When TiO2 (titanium oxide) in P3121 is calculated with r²SCAN, the lattice constant a is 5.710 Å, the lattice constant c is 6.273 Å, the density is 2.247 g/cm³, the mean distance to the nearest neighbour is 1.808 Å and the shortest distance between two atoms is 1.808 Å. Experimentally, TiO2 (rutile, P42/mnm) has a density of 4.25 g/cm³. We ran GGA-PBE on Se substituting for Br in a sheet of Hf2N2IBr (1 in 4) and found that its lattice constant a is 3.648 Å, its height between the outermost atoms is 6.867 Å, its mean distance from the doped site to its 6 nearest neighbours is 2.983 Å and its change in area per atom is -1.063 %. We ran GGA-PBE on a 2D slab of HfSnSe2Te2 and found that its lattice constant a is 3.866 Å, its lattice constant b is 6.964 Å, its mean distance to the nearest neighbour is 2.768 Å, its height between the outermost atoms is 3.712 Å and its mean distance from Se to its 3 nearest neighbours is 2.744 Å. We ran r²SCAN on LiAuF6 (lithium gold fluoride) in R-3 (remark: doubtful) and found that its lattice constant a is 4.962 Å. As measured, it has a = 4.995, c = 13.704 Å. When Zr3Ge3N8 in R3 is calculated with GGA-PBEsol, the lattice constant a is 9.412 Å and the lattice constant c is 6.835 Å. When a sheet of Ge4H is calculated with GGA-PBEsol, the lattice constant a is 4.015 Å and the height between the outermost atoms is 13.71 Å. We ran GGA-PBEsol on Co substituting for Li in LiNO3 in R-3c (1 in 8) and found that its lattice constant a is 4.672 Å, its lattice constant c is 14.85 Å, its mean distance from the doped site to its 6 nearest neighbours is 2.056 Å and its change in volume per atom is -0.946 %. We ran rVV10 on W4MoS10 (tungsten molybdenum sulfide) in Cm and found that its lattice constant a is 12.56 Å, its lattice constant b is 3.217 Å and its lattice constant c is 14.41 Å.